orthorhombic YCuTe$_2$ (Pnma) by DFT-HSE06 → calculated band-gap energy 1.17 eV [experimental value: YCuTe2 (low-temperature trigonal, P-3m1): band gap = 0.6 eV (ceramic)]
trigonal PbMgNiF$_6$ (P$\bar{3}$1c) by r²SCAN+U → calculated band-gap energy 4.89 eV
monoclinic NiGa$_2$GeO$_6$ (C2/c) by r²SCAN+U → calculated band-gap energy 2.51 eV
tetragonal La$_2$NiGa$_7$ (P4mm) by DFT-r2SCAN → calculated band-gap energy 0.00 eV
trigonal CsRbNiH$_6$ (P3m1) by DFT-HSE06 → calculated band-gap energy 4.21 eV
triclinic C$_6$H$_8$AgIN$_2$ (P$\bar{1}$) by r²SCAN+rVV10 → calculated band-gap energy 2.62 eV
orthorhombic Sc$_6$Ir$_5$Al (Immm) by DFT-r2SCAN → calculated band-gap energy 0.00 eV
rhombohedral Ca$_2$Rh$_3$Al (R$\bar{3}$m) by DFT-r2SCAN → calculated band-gap energy 0.00 eV
Ca2RhIr3 (R-3m) by DFT-HSE06 → calculated band-gap energy 0.00 eV
RbCeCdTe3 (Cmcm) by DFT-HSE06 → calculated band-gap energy 2.42 eV
triclinic nickel niobate (NiNb$_2$O$_6$) (P$\bar{1}$) by DFT-HSE06 → calculated band-gap energy 4.12 eV [experimental value: NiNb2O6 (columbite-type orthorhombic, Pbcn): band gap = 2.2 eV]
BaSr2H6 (Immm) by DFT-HSE06 → calculated band-gap energy 1.93 eV
orthorhombic Ba$_2$Rh$_3$ (Cmce) by DFT-r2SCAN → calculated band-gap energy 0.00 eV
monoclinic Y$_2$RhZn$_2$ (C2/c) by DFT-r2SCAN → calculated band-gap energy 0.00 eV
hexagonal KHgSb (P6$_3$/mmc) by DFT-HSE06 → calculated band-gap energy 0.00 eV [experimental value: band gap = 0.2 eV (roughly, an indirect gap, at 10 K, by angle-resolved photoemission, on a single crystal)]
KIn2CrF6 (Pnnm) by DFT-HSE06 → calculated band-gap energy 3.70 eV